Simulation summary

Task: estimate the DFT (PBEsol) result for MnPb4S2Te3 (I4mm).
Answer: volume per atom 28.6 Å³ per atom

Task: estimate the rev-vdW-DF2 result for TiSnPtS6 (P3m1) (-0.8% biaxial strain in the (0001) plane).
Answer: volume per atom 20.3 Å³ per atom

Task: estimate the SevenNet-l3i5 (machine-learned potential) result for InSbTe4 (P-1).
Answer: volume per atom 32.5 Å³ per atom

Task: estimate the DFT (PBEsol) result for Ce2AgAuSi2 (P3m1).
Answer: volume per atom 21.1 Å³ per atom

Task: estimate the PET-OMat-S (machine-learned potential) result for hexagonal LaSeTeTl (P-6m2).
Answer: volume per atom 35.6 Å³ per atom

Task: estimate the DFT (PBEsol) result for Cs2HfF4Br2 (C2/m) (+3% biaxial strain in the (001) plane).
Answer: volume per atom 28.6 Å³ per atom

Task: estimate the MACE-MPA-0 (machine-learned potential) result for V4MoIr5 (P4/mmm).
Answer: volume per atom 14.0 Å³ per atom

Task: estimate the HSE06 hybrid DFT result for rhombohedral CN4Ta5 (R-3m) (external pressure of 4.5 GPa).
Answer: volume per atom 10.5 Å³ per atom

Experimentally, unstrained NTi2 (P42/mnm) has a volume of 12.37 Å³/atom (diffraction).
Q: What does rVV10 give for ε-NTi2 (P42/mnm) (-2.4% (100) biaxial strain)?
A: The volume per atom is 12.3 Å³ per atom.

Q: What does MS1 give for KYHfTiO6 (F-43m) (at 8 GPa)?
A: The volume per atom is 12.1 Å³ per atom.

Q: What does PET-OMAD-S (machine-learned potential) give for MgPb4SSe4 (I4/m) (-0.5% biaxial strain in the (001) plane)?
A: The volume per atom is 26.2 Å³ per atom.

Q: What does MACE-MPA-0 (machine-learned potential) give for hexagonal Co10CuPd (P-6m2)?
A: The volume per atom is 11.5 Å³ per atom.

Task: estimate the MACE-MPA-0 (machine-learned potential) result for tetragonal Al2AsGaP2 (I4mm).
Answer: volume per atom 17.1 Å³ per atom

Task: estimate the vdW-DF-cx result for orthorhombic Al2O6PbSn (Amm2).
Answer: volume per atom 11.3 Å³ per atom

Q: What does HSE06 hybrid DFT give for tetragonal Ba6HgMg (I4/mmm)?
A: The volume per atom is 53.7 Å³ per atom.

In the lab, O2Ti (P42/mnm) at ambient pressure shows a volume of 10.41 Å³/atom (diffraction).
Task: estimate the Buckingham (force field) result for hexagonal O2Ti (P63/mmc) (external pressure of 6 GPa).
Answer: volume per atom 23.9 Å³ per atom